Calculated properties

MoWSi<sub>4</sub> (#123) by rSCAN (remark: doubtful: it includes the strain energy of another functional's geometry) → ΔH<sub>f</sub> -0.37 eV atom⁻¹
GaBAs2 (P-4m2), +1.2% biaxial strain in the (001) plane by r2SCAN → ε<sub>⊥</sub> (normal to the (001) plane) -0.756 %
alpha-MoB2 (P6/mmm) by PBE → volume 8.8 A^3/atom [experiment: volume = 8.36 Å³/atom (diffraction)]
Cu<sub>2</sub>LiP<sub>2</sub> (#139) by PBEsol → product of resistivity and electron mean free path along the c direction 16.29 10⁻¹⁶ Ω m²
alpha-Pt<sub>2</sub>Si, under 5 GPa pressure by PBEsol (remark: without LO-TO splitting) → ω<sub>max</sub>(Γ) 361 1/cm
Sr2PdSe3 (Immm) by HSE03 → calculated band-gap energy 0.00 eV
PtCuAl4 (I422) by optB88-vdW (remark: doubtful) → D(E) averaged from about 0.2 eV below to about 0.2 eV above E<sub>F</sub> 0.411 states/eV per atom
zinc-blende ZnS (#216) by PBEsol → shear modulus (VRH average) 34.53 GPa, Young's modulus E in the Hill approximation 90.44 GPa, C11 106.8 GPa, C12 65.41 GPa, C44 48.65 GPa, Voigt-Reuss-Hill Poisson ratio ν<sub>VRH</sub> 0.310 [experiment: shear modulus = 31.5 GPa (sphalerite, 298 K), Young's modulus = 74.5 GPa (zinc blende), C11 = 98.1 GPa (zinc blende), C12 = 62.7 GPa (zinc blende), C44 = 44.8 GPa (zincblende), Poisson's ratio = 0.32 (polycrystal, 293 K, multispectral grade)]